Simulation summary

B2NP (P-6m2) / GLLB-SC / electron effective mass: 0.11 electron masses
BaPbTi2O6 (Amm2) / B3LYP / calculated band gap: 3.36 eV
LiAlIr4O8 (F-43m) / LDA / electron effective mass: 0.53 electron masses
LaCoPtSi2 (I-4m2) / PET-OMat-S (machine-learned potential) / shear modulus (Hill average): 66.62 GPa / Young's modulus (Hill average): 168.1 GPa / elastic constant C11: 189.0 GPa / elastic constant C12: 56.99 GPa / elastic constant C13: 94.28 GPa / elastic constant C33: 194.3 GPa
CdSnAs2 (P-4m2) / MACE-MPA-0 (machine-learned potential) / shear modulus (Hill average): 12.39 GPa / Young's modulus (Hill average): 34.13 GPa / energy relative to the I-42d structure: 21.31 meV/atom / Poisson's ratio (Hill average): 0.377 / longitudinal speed of sound in a polycrystal: 3.428 km/s / transverse speed of sound in a polycrystal: 1.522 km/s; vs experimental value: CdSnAs2 (I-42d): Young's modulus 75 GPa, transverse speed of sound 2.06 km/s
Cu2CdSnO4 (C2/m), -1% biaxial strain in the (001) plane / PET-MAD-S 1.6 (machine-learned potential) / volume: 13.8 Å³ per atom
NbW2CN2 (P-6m2), -1.6% biaxial strain in the (0001) plane / PET-OMAD-S (machine-learned potential) / volume: 10.1 Å³ per atom
PdNi3 (R-3m), spins alternating (11-20) planes / GGA-PBE / magnetic moment: 0.00 μB per atom; vs experimental value: Ni0.75Pd0.25 (alloy, Fm-3m): saturation moment per atom 0.59 μB
Ta9Co2S6 (P-62m), -1.5% biaxial strain in the (0001) plane / GGA-PBE / volume: 17.7 Å³ per atom
GeTe (Pnma) / PET-OMat-S (machine-learned potential) / volume: 28.3 Å³ per atom; vs experimental value: GeTe (Fm-3m): volume 27.27 Å³/atom (diffraction)
GeSi3C3Sn (P3m1), +0.75% biaxial strain in the (10-10) plane / GGA-PBEsol / density of states within about 0.2 eV of the Fermi level: 0.154 states/eV per atom / energy relative to the unstrained cell: 1.422 meV/atom / mean in-plane stress, positive in tension: 2.287 GPa
PbRuO4 (P-421m), -2% biaxial strain in the (100) plane / GGA-PBE / calculated band gap: 0.00 eV
GaAl2P2Sb (P3m1) / GGA-PBEsol / elastic constant C44: 32.71 GPa / Poisson's ratio (Hill average): 0.277 / Vickers hardness (empirical estimate): 5.506 GPa / longitudinal speed of sound in a polycrystal: 5.668 km/s / transverse speed of sound in a polycrystal: 3.146 km/s / elastic Debye temperature: 366.4 K
costibite CoSbS (Pmn21), at 7.5 GPa / LDA (VWN) / density of states within about 0.2 eV of the Fermi level: 0.174 states/eV per atom
CuCrS2 (R3m), +3% biaxial strain in the (0001) plane / GGA-PBEsol / magnetic moment: 0.75 μB per atom
Ca5Ga2As6 (Pbam) / PET-OMAD-S (machine-learned potential) / volume: 23.2 Å³ per atom; vs experimental value: volume 23.90 Å³/atom (diffraction)
CuLi2Sb (Fm-3m) / PBE+D4 (remark: without LO-TO splitting) / highest zone-center phonon: 361 cm⁻¹
TiCSi2O8 (C2) / PW91 (remark: doubtful: it includes the strain energy of another functional's geometry) / formation energy: -2.37 eV per atom
2H-Au, +0.5% biaxial strain in the (11-20) plane / optB88-vdW / lowest optical phonon at the zone centre (negative if imaginary): 35.11 cm⁻¹
ReSSe (R3m) / rev-vdW-DF2 / volume: 18.7 Å³ per atom
BaHfN2 (R3m), -2.4% biaxial strain in the (0001) plane / GGA-PBEsol / lattice constant a: 3.548 Å / lattice constant c: 20.56 Å / density: 7.642 g/cm³ / mean distance to the nearest neighbour: 2.119 Å / shortest distance from Ba to its first shell of neighbours: 2.468 Å / longest distance from Ba to its first shell of neighbours: 2.468 Å
TiO2 (P3121) / rigid-ion Morse (force field) / volume: 19.2 Å³ per atom; vs experimental value: TiO2 (P42/mnm): volume 10.39 Å³/atom (300 K, diffraction)
LiAgF2 (Pmn21) / PBE0@PBE / calculated band gap: 3.77 eV
CsInO2 (P63/mmc), at 16 GPa / HSE06@PBE / calculated band gap: 4.28 eV